Calculated properties

GaPt₂Zr₂Sb [I4̄2d, #122] (+0.8% [110] uniaxial strain) was studied in HSE, where its calculated lowest direct band-gap energy E_dir equals 1.371 eV.
TaKN₂ [I4̄2d, #122] was studied in GGA-PBEsol, where its calculated lowest direct band-gap energy E_dir equals 2.640 eV. Measurements on TaKN2 (Pbca) find a band gap of 2.5 eV (powder, diffuse reflectance).
Within HISS+SOC, PbCd₄S₃Te₂ [R3m, #160] (lattice fixed to that of Cd₄HgS₃Te₂) is found to have a calculated lowest direct band-gap energy E_dir of 1.100 eV.
Li4SSe [P4/mmm] was studied in HSE, where its calculated lowest direct band-gap energy E_dir equals 4.019 eV.
Within HSE, ScBiS3 [R3c] is found to have a calculated lowest direct band-gap energy E_dir of 2.486 eV.
Within revPBE0, CsAlSi [P63/mmc] is found to have a calculated lowest direct band-gap energy E_dir of 1.308 eV.
Within optB88-vdW, Na3Nb2BiO9 [P-3m1] is found to have a calculated lowest direct band-gap energy E_dir of 1.104 eV.
Ba₃GeO₅ [P4̄3m, #215] was studied in GGA-PBEsol, where its calculated lowest direct band-gap energy E_dir equals 2.385 eV.
Within GGA-PBEsol, trilithium tantalate (Li₃TaO₄) [C2/m, #12] (under biaxial strain of -1% in the (001) plane) is found to have a calculated lowest direct band-gap energy E_dir of 2.602 eV. In the lab, unstrained Li3TaO4 (alloy, Fm-3m) shows a smallest direct gap of 4.95 eV (diffuse reflectance).
AlGaZnS₂O₂ [C2, #5] was studied in B1WC, where its calculated lowest direct band-gap energy E_dir equals 2.819 eV.
ZnCd₂CaTe₄ [I4̄, #82] was studied in HISS+SOC, where its calculated lowest direct band-gap energy E_dir equals 2.073 eV.
AlIn₂As₂Sb [I4̄m2, #119] (P = 4.5 GPa) was studied in GGA-PBEsol, where its calculated lowest direct band-gap energy E_dir equals 0.351 eV.